{"compound": "ordered Ge2.5Si0.5N4", "space_group": "R-3m, No. 166", "system": "+3% biaxial strain in the (0001) plane", "method": "DFT-LDA", "remark": "doubtful: it includes the strain energy of another functional's geometry", "energy relative to the unstrained structure [meV/atom]": 53.55}
{"compound": "ordered W0.5Mo0.5SSe", "space_group": "P-6m2, No. 187", "method": "r2SCAN+D3(BJ)-ATM", "formation energy [eV atom⁻¹]": -0.9}
{"compound": "Ga2AlAs3", "space_group": "Imm2, No. 44", "system": "+2% biaxial strain in the (001) plane", "method": "DFT (PBEsol)", "remark": "doubtful", "energy relative to the unstrained structure [meV/atom]": 5.908}
{"compound": "TaGeSi", "space_group": "I4mm, No. 107", "system": "+1.5% biaxial strain in the (001) plane", "method": "DFT (PBE)", "calculated band gap [eV]": 0.0, "expt.": "unstrained TaGeSi (phase not stated): band gap 0 eV (metallic, no gap)"}
{"compound": "AgAlO2", "space_group": "P4/mmm", "system": "on the lattice of AgGaO2", "method": "DFT-LDA", "mean Fermi velocity ⟨vF⟩ [10⁵ m/s]": 2.146}
{"compound": "ordered Hf0.5Zr0.5SeTe", "system": "isolated sheet, -1.5% biaxial strain in its plane", "method": "DFT (PBEsol)", "mean NN distance [Å]": 2.712, "out-of-plane distance between the outermost atoms [Å]": 3.430, "d_min(Te–first shell) [Å]": 2.875, "d_max from Te to its first coordination shell [Å]": 2.891}
{"compound": "zinc-blende AlAs", "system": "+1% biaxial strain in the (001) plane", "method": "WC", "calculated band gap [eV]": 1.2, "expt.": "unstrained AlAs (F-43m): band gap 2.17 eV (300 K)"}
{"compound": "HfNbN2", "space_group": "P4/mmm, No. 123", "method": "rVV10", "volume [A^3/atom]": 12}
{"compound": "HfZr2NbO8", "space_group": "P-4m2, No. 115", "system": "+3% biaxial strain in the (110) plane", "method": "DFT (PBEsol)", "energy relative to the unstrained structure [meV/atom]": 21.47, "average in-plane stress (tensile positive) [GPa]": 10.08}
{"compound": "Ti2NbCP2", "space_group": "P3m1", "method": "SevenNet-l3i5 (machine-learned potential)", "elastic stiffness constant C44 [GPa]": 102.6, "polycrystalline Poisson's ratio ν (Hill average)": 0.313, "polycrystalline longitudinal sound velocity [km/s]": 6.957, "transverse sound velocity vt of the polycrystalline aggregate [km/s]": 3.630, "Debye temperature from elastic wave velocities [K]": 504.3}
{"compound": "In", "space_group": "I4/mmm, No. 139", "method": "r2SCAN meta-GGA", "remark": "doubtful", "density of electronic states g(E) within roughly 0.4 eV on either side of the Fermi level [states/eV per atom]": 0.467}
{"compound": "ordered Cd0.5Hg0.5Se", "space_group": "P3m1, No. 156", "system": "+1% biaxial strain in the (0001) plane", "method": "DFT (PBE)", "energy relative to the unstrained structure [meV/atom]": 1.375, "average in-plane stress (tensile positive) [GPa]": 0.738}
{"compound": "ScGaN2", "space_group": "P-4m2", "system": "+4.5% uniaxial strain along [100]", "method": "GLLB-SC", "electron band mass [m_e]": 0.29}
{"compound": "Ni4Mn3Al", "space_group": "Im-3m, No. 229", "method": "DFT (PBEsol)", "volume [A^3/atom]": 12}
{"compound": "Ni3Zn3In2", "space_group": "Pmm2, No. 25", "method": "vdW-DF-cx", "density of electronic states g(E) within roughly 0.2 eV on either side of the Fermi level [states/eV per atom]": 0.511}
{"compound": "NaCl-type SnS", "method": "DFT (PBEsol)", "a-axis lattice constant [Å]": 5.739, "density [g/cm3]": 5.299, "mean NN distance [Å]": 2.869, "expt.": "a = 5.8 Å (diffraction); SnS (Pnma): density 5.08 g/cm³ (288 to 298 K)"}